DFT results

At the HSE06@PBE level, GeSi$_{2}$O$_{6}$ (C2) (+1.5% shear strain between [010] and [100]) shows a computed energy band gap of 6.68 eV.
According to WC, willemite-II Si3N4 (I-43d) (at 4 GPa) has a computed minimum direct band gap of 4.075 eV. In experiments on Si3N4 (cubic spinel, Fd-3m) at ambient pressure, the band gap is 4.8 eV (powder, soft X-ray absorption and emission spectroscopy).
According to EAM (force field), the Cu-Zr compound CuZr (Cmcm) (-3% biaxial strain in the (100) plane) (remark: doubtful: it relaxed to a cell whose proportions differ from the given one's by over 8%) has an elastic strain energy of 14.16 meV per atom and a mean in-plane normal stress in the tension-positive convention of -3.692 GPa.
At the r2SCAN level, scandium yttrium gallium nitride (ScYGaN$_{3}$) (C2/c) shows a ΔE$_{f}$ of -1.31 eV atom⁻¹.
According to GFN1-xTB (tight binding), wurtzite GaN (-1% biaxial strain in the (0001) plane) has an elastic strain energy of 1.775 meV per atom and a mean in-plane normal stress in the tension-positive convention of -2.224 GPa.
According to r2SCAN, zinc-blende InP (+3% biaxial strain in the (001) plane) (remark: without LO-TO splitting) has a maximum zone-center phonon frequency (no LO-TO splitting) of 286 cm⁻¹. Experiment gives unstrained InP (zinc blende, F-43m) a highest zone-centre phonon of 305 cm⁻¹ (single crystal, 300 K, Raman scattering).
According to PBE, zinc-blende CdS (-1.5% biaxial strain in the (001) plane) (remark: doubtful) has a static dielectric constant κ of 10.1. As measured, unstrained CdS (P63mc) has a static permittivity of 9.53 (compressional-mode transducer orientation).
According to PET-MAD-S 1.6 (machine-learned potential), paraelectric LiNbO$_{3}$ (-0.5% biaxial strain in the (0001) plane) has a cell volume per atom of 10.5 Å³/atom. In the lab, unstrained LiNbO3 (R-3c) shows a volume of 10.29 Å³/atom (diffraction).
At the MACE-MPA-0 (machine-learned potential) level, HgZn$_{3}$S$_{2}$Se$_{2}$ (P3m1) shows a modulus of rigidity (Hill average) of 24.09 GPa, an isotropic Young's modulus in the Voigt–Reuss–Hill (VRH) scheme of 63.40 GPa, an elastic stiffness c11 of 89.84 GPa, an elastic stiffness c12 of 44.47 GPa, an elastic stiffness c13 of 34.96 GPa and an elastic stiffness c33 of 108.5 GPa.
At the PBEsol level, rubidium copper oxide (Rb$_{3}$CuO$_{2}$) (P2$_{1}$/c) (+4.5% shear strain between [100] and [010]) shows a mean distance to the closest neighbouring atom of 2.290 Å, a shortest Cu–neighbor distance in the first coordination shell of 1.792 Å and a d$_{max}$ from Cu to its first coordination shell of 1.800 Å.
According to optB86b-vdW, TaN (P63mc) has a mean density of states in a window of roughly ±0.2 eV centred on E$_{F}$ of 0.216 states/eV per atom and an average electron speed at the Fermi level of 2.848 10⁵ m/s.
At the PBE level, Ta6AlSi (Pm-3) shows a mean density of states in a window of roughly ±0.2 eV centred on E$_{F}$ of 1.271 states/eV per atom.
According to PBEsol, Ca$_{4}$P$_{2}$O (I4/mmm) (+1.12% shear strain between [001] and [110]) has a mean distance to the closest neighbouring atom of 2.507 Å, a shortest Ca–neighbor distance in the first coordination shell of 2.229 Å and a d$_{max}$ from Ca to its first coordination shell of 2.845 Å.
According to PBE, magnesium zinc oxide (MgZn$_{2}$O$_{3}$) (Imm2) (+3% biaxial strain in the (001) plane, other dimensions held) (remark: without LO-TO splitting) has a maximum zone-center phonon frequency (no LO-TO splitting) of 468 cm⁻¹.
At the HSE06@PBE level, gallium aluminum nitride (Ga$_{5}$AlN$_{6}$) (R3) (+0.8% uniaxial strain along [0001]) shows a computed minimum direct band gap of 3.255 eV.
According to PBE+D3(BJ), HfZrV2S8 (P2/m) (no spin) has a unit-cell parameter a of 5.889 Å, a b of 3.377 Å, a c-axis lattice parameter of 11.19 Å, a density of 4.687 g/cm³ and a mean distance to the closest neighbouring atom of 2.404 Å.
According to PBEsol, the Er-Y-Ga-Cd compound ErYGaCd (F-43m) has a cell volume per atom of 23.5 Å³/atom.
According to GLLB-SC, rock-salt NaCl (+3% uniaxial strain along [111]) has a computed minimum direct band gap of 9.405 eV. In the lab, unstrained NaCl (Fm-3m) shows a band gap of 8.5 eV.
At the MS2 level, the Ta-Al-Co compound TaAlCo$_{6}$ (P-6m2) (remark: doubtful: it includes the strain energy of another functional's geometry) shows a ΔE$_{f}$ of -0.20 eV atom⁻¹.
According to PBE, eta2-AlCu (C2/m) (+1.2% uniaxial strain along [001]) has a mean density of states in a window of roughly ±0.2 eV centred on E$_{F}$ of 0.196 states/eV per atom.
According to PBEsol, a nanosheet of GeSb$_{2}$Se$_{2}$Te$_{2}$ (+2.25% uniaxial strain along a shortest lattice vector) (remark: doubtful: the k-points may have missed a band edge, or a crossing of bands) has an electron affinity χ of 5.13 eV.
At the r2SCAN level, zirconium niobium nitride (ZrNb$_{5}$N$_{6}$) (R32) (at 1.5 GPa) shows a mean density of states in a window of roughly ±0.4 eV centred on E$_{F}$ of 0.278 states/eV per atom.
At the MACE-MPA-0+D3(BJ) (machine-learned potential) level, rubidium palladium selenide (Rb$_{2}$Pd$_{3}$Se$_{4}$) (Fddd) (-0.75% biaxial strain in the (001) plane) shows an elastic strain energy of 0.503 meV per atom and a mean in-plane normal stress in the tension-positive convention of -0.419 GPa.
According to GW (G0W0 from PBE), SiS2-type BeBr$_{2}$ (-3.6% uniaxial strain along [001]) has a computed minimum direct band gap of 7.808 eV.